Calculated properties

PdTe2 (P-3m1) was studied in DFT (r2SCAN), where its net magnetization equals 0.0 Bohr magnetons per atom.
Within DFT (r2SCAN), YbRu₂P₂ (I4/mmm) is found to have a net magnetization of 0.0 Bohr magnetons per atom.
Na₃BaSrN (P3̄m1) was studied in DFT (r2SCAN), where its net magnetization equals 0.0 Bohr magnetons per atom.
Within r2SCAN+rVV10, CaY₂Te₂Br₄ (C2/m) is found to have a net magnetization of 0.0 Bohr magnetons per atom.
AgAlI4 (Cmcm) was studied in r2SCAN+rVV10, where its net magnetization equals 0.0 Bohr magnetons per atom.
Ho₂TcAl (Fm3̄m) was studied in DFT (r2SCAN) (remark: 4f moments left out), where its net magnetization equals 0.0 Bohr magnetons per atom.
Within DFT (r2SCAN), Heusler Ni2MnSn (Fm-3m) is found to have a net magnetization of 1.1 Bohr magnetons per atom. Experimentally, it has a saturation moment per atom of 0.97 μB (low-temperature magnetization).
AgWO₃ (Pm3̄m) was studied in DFT (r2SCAN), where its net magnetization equals 0.0 Bohr magnetons per atom.
Within DFT (r2SCAN), Sc₃Be₈P₈ (C2/m) is found to have a net magnetization of 0.0 Bohr magnetons per atom.
Within DFT (r2SCAN), Cd₂P₂O₇ (C2/m) is found to have a net magnetization of 0.0 Bohr magnetons per atom.
CaBr₂ (R3̄m) was studied in r2SCAN+rVV10, where its net magnetization equals 0.0 Bohr magnetons per atom.
Within DFT (r2SCAN), Na₂Pb₂O₃ (R32) is found to have a net magnetization of 0.0 Bohr magnetons per atom.